Computed values

Task: estimate the optB88-vdW result for kalsilite (KAlSiO4) (space group P63) (-3% biaxial strain in the (11-20) plane) (remark: doubtful).
Answer: hole eff. mass (directional harmonic avg.) 2.054 m_0

Task: estimate the vdW-DF-cx result for ordered Sn<sub>0.5</sub>Si<sub>0.5</sub>O<sub>2</sub> (space group P2).
Answer: hole eff. mass (directional harmonic avg.) 2.817 m_0

Q: What does GGA-PBEsol give for monoclinic InGaO<sub>3</sub> (+3% (001) biaxial strain) (remark: doubtful)?
A: The hole eff. mass (directional harmonic avg.) is 1.851 m_0.

Task: estimate the GGA-PBEsol result for ordered WSe<sub>1.25</sub>Te<sub>0.75</sub> (space group Cm) (remark: doubtful).
Answer: hole eff. mass (directional harmonic avg.) 0.974 m_0

Q: What does r²SCAN give for SiO2 (space group Ima2) (+1.5% biaxial strain in the (100) plane) (remark: doubtful)?
A: The hole eff. mass (directional harmonic avg.) is 3.955 m_0.

Q: What does GGA-PBEsol give for GeSiO4 (space group P21/c) (-1.5% uniaxial strain along [001])?
A: The hole eff. mass (directional harmonic avg.) is 1.282 m_0, the strain-induced change in total energy is 2.049 meV atom⁻¹ and the uniaxial normal stress (compression negative) is -4.766 GPa.

Task: estimate the LDA result for YGa4BN6 (space group P3m1).
Answer: hole eff. mass (directional harmonic avg.) 1.143 m_0

Task: estimate the LDA result for ScGaO<sub>3</sub> (space group C2/c).
Answer: hole eff. mass (directional harmonic avg.) 2.424 m_0

Task: estimate the GGA-PBE result for Cd4P6ICl (space group C2).
Answer: hole eff. mass (directional harmonic avg.) 0.519 m_0

Q: What does GGA-PBEsol give for LaScO<sub>3</sub> (space group P3m1) (under 16 GPa) (remark: doubtful)?
A: The hole eff. mass (directional harmonic avg.) is 1.116 m_0.

Q: What does LAK give for SrTaSbO6 (space group F-43m) (remark: doubtful)?
A: The hole eff. mass (directional harmonic avg.) is 1.443 m_0.

Task: estimate the PBE+D3(BJ) result for ordered Hf<sub>0.5</sub>Zr<sub>0.5</sub>SnS<sub>4</sub> (space group Pm) (+1% (001) biaxial strain).
Answer: hole eff. mass (directional harmonic avg.) 0.615 m_0, strain-induced change in total energy 1.244 meV atom⁻¹ and average in-plane stress (tensile positive) 0.879 GPa

Task: estimate the r²SCAN result for NaAuC<sub>2</sub>N<sub>2</sub> (space group R-3) (under 2.5 GPa) (remark: doubtful).
Answer: hole eff. mass (directional harmonic avg.) 0.278 m_0

Q: What does LDA give for NiPS<sub>3</sub> (space group C2/m) (remark: doubtful: the gap is so narrow that the bands may be inverted)?
A: The hole eff. mass (directional harmonic avg.) is 0.687 m_0.

Task: estimate the RPBE result for ordered Mg<sub>0.25</sub>Zn<sub>0.75</sub>O (space group P3m1) (-3.6% (0001) biaxial strain) (remark: doubtful: the differences between the cells may be largely numerical noise or rounding).
Answer: hole eff. mass (directional harmonic avg.) 0.863 m_0

Task: estimate the GGA-PBE result for Rh2O3(III)-type In<sub>2</sub>O<sub>3</sub> (+1.5% (001) biaxial strain) (remark: doubtful).
Answer: hole eff. mass (directional harmonic avg.) 1.588 m_0

Task: estimate the GFN1-xTB (tight binding) result for SnSi<sub>6</sub>Ge<sub>7</sub> (space group R3) (-1.6% (0001) biaxial strain) (remark: doubtful: the gap is so narrow that the bands may be inverted).
Answer: hole eff. mass (directional harmonic avg.) 0.205 m_0

Q: What does r2SCAN+rVV10 give for NaCuTaNbO<sub>6</sub> (space group R3) (remark: doubtful)?
A: The hole eff. mass (directional harmonic avg.) is 3.894 m_0.

Q: What does GGA-PBE give for Ca<sub>2</sub>SnTeO<sub>6</sub> (space group C2/m) (+1.5% biaxial (001) strain at constant perpendicular cell length) (remark: doubtful)?
A: The hole eff. mass (directional harmonic avg.) is 1.133 m_0 and the strain-induced change in total energy is 5.038 meV atom⁻¹.

Q: What does GGA-PBEsol give for CaMnS<sub>2</sub> (space group R3m) (remark: not the ground state; doubtful)?
A: The hole eff. mass (directional harmonic avg.) is 0.725 m_0.

Task: estimate the LDA result for ScInGa2O6 (space group R3) (+1.5% biaxial strain in the (0001) plane).
Answer: hole eff. mass (directional harmonic avg.) 1.969 m_0

Task: estimate the GGA-PBE result for AgCu7O4 (space group C2/m) (+4.5% biaxial strain in the (001) plane, other dimensions held).
Answer: hole eff. mass (directional harmonic avg.) 0.831 m_0, strain-induced change in total energy 30.67 meV atom⁻¹ and average in-plane stress (tensile positive) 6.993 GPa

Task: estimate the LDA result for 3R-WS<sub>2</sub> (-1% [0001] uniaxial strain).
Answer: hole eff. mass (directional harmonic avg.) 0.607 m_0, strain-induced change in total energy 0.248 meV atom⁻¹ and uniaxial normal stress (compression negative) -0.477 GPa
Measurements on WS2 (single layer, P63/mmc) find a hole mass of 0.4 m_e (monolayer, film, 110 K, ARPES).

Q: What does GGA-PBEsol give for ordered Cd<sub>0.8</sub>Mg<sub>0.2</sub>Te (space group R3m)?
A: The hole eff. mass (directional harmonic avg.) is 0.191 m_0.

Task: estimate the GGA-PBE result for ordered YSc<sub>0.5</sub>In<sub>0.5</sub>N<sub>2</sub> (space group R3m) (-2.4% (0001) biaxial strain).
Answer: hole eff. mass (directional harmonic avg.) 0.433 m_0, strain-induced change in total energy 19.50 meV atom⁻¹ and average in-plane stress (tensile positive) -9.915 GPa

Q: What does PBEsol+D3 give for ordered SnS<sub>0.5</sub>Se<sub>1.5</sub> (space group C2/m) (-1% (100) biaxial strain) (remark: doubtful)?
A: The hole eff. mass (directional harmonic avg.) is 0.436 m_0.

Task: estimate the GGA-PBE result for GeSi5N8 (space group Pm) (-3.6% biaxial strain in the (001) plane, other dimensions held).
Answer: hole eff. mass (directional harmonic avg.) 1.440 m_0, strain-induced change in total energy 50.52 meV atom⁻¹ and average in-plane stress (tensile positive) -21.67 GPa

Task: estimate the PBEsol+D3(BJ) result for ordered MgSn<sub>0.5</sub>Si<sub>0.5</sub>O<sub>3</sub> (space group R3) (+3% biaxial (0001) strain at constant perpendicular cell length) (remark: doubtful).
Answer: hole eff. mass (directional harmonic avg.) 2.456 m_0

Q: What does r2SCAN+rVV10 give for In2Ga2AlP5 (space group R3m) (-3.6% biaxial strain in the (0001) plane)?
A: The hole eff. mass (directional harmonic avg.) is 0.311 m_0.

Q: What does GGA-PBEsol give for Sr<sub>3</sub>GeS (space group P3m1) (at the lattice parameters of Sr<sub>3</sub>GeSe) (remark: doubtful)?
A: The hole eff. mass (directional harmonic avg.) is 0.533 m_0.

Task: estimate the r²SCAN result for Ga<sub>7</sub>As<sub>3</sub>Sb<sub>4</sub> (space group Cm) (remark: doubtful: the gap is so narrow that the bands may be inverted).
Answer: hole eff. mass (directional harmonic avg.) 0.056 m_0

Task: estimate the GGA-PBEsol result for AlB3N2As2 (space group Pmm2).
Answer: hole eff. mass (directional harmonic avg.) 0.300 m_0